Task: estimate the PBE result for tetragonal rutile SnO$_{2}$.
Answer: C$_{33}$ 374.4 GPa, C$_{44}$ 84.35 GPa, polycrystalline Poisson's ratio ν (Hill average) 0.289, longitudinal wave speed c$_{L}$ in a polycrystal 6.544 km/s, shear sound speed (polycrystalline) 3.565 km/s and θ$_{D}$ from elastic constants 508.5 K
Measurements on it find a C33 of 449.6 GPa (single crystal), a C44 of 103.1 GPa (single crystal, 300 K), a Poisson's ratio of 0.294 (rutile, 298 K, Hill average from single-crystal constants, ultrasonic pulse), a longitudinal speed of sound of 7.14 km/s (rutile, polycrystal), a transverse speed of sound of 3.4 km/s (cassiterite) and a Debye temperature of 570 K.

Task: estimate the PBEsol result for monoclinic ordered In0.25Ga0.25Al0.5P (space group Pm).
Answer: hole conductivity effective mass (directional harmonic mean) 0.359 m_0

Q: What does revPBE give for InGa2P2As (space group Imm2)?
A: The calculated E$_{g}$^dir is 0.419 eV.

Task: estimate the PBEsol result for cubic perovskite cesium cadmium fluoride (space group Pm-3m, cubic) (+1.2% shear strain between [001] and [110]).
Answer: calculated E$_{g}$^dir 3.965 eV

Q: What does PET-OMat-S (machine-learned potential) give for In$_{3}$GaTe$_{2}$Se$_{2}$ (space group F222, no. 22) (+1% (100) biaxial strain)?
A: The average volume per atom is 31.0 Å^3/atom.

Task: estimate the PET-OMat-S (machine-learned potential) result for LiBiGe$_{2}$P$_{4}$ (space group I$\bar{4}$, no. 82).
Answer: C$_{11}$ 81.02 GPa, C$_{12}$ 50.59 GPa, C$_{13}$ 32.30 GPa, C$_{33}$ 50.66 GPa and C$_{44}$ -9.04 GPa

Task: estimate the PBEsol result for Ta$_{2}$Nb$_{3}$VN$_{6}$ (space group P3m1, no. 156) (P3m1 configuration, 10% heteroatomic pairs).
Answer: average volume per atom 10.3 Å^3/atom

Task: estimate the PBE result for MnFePd2 (space group P4/mmm) (on the lattice of MnFeNi2) (remark: doubtful).
Answer: magnetic moment 1.35 μB per atom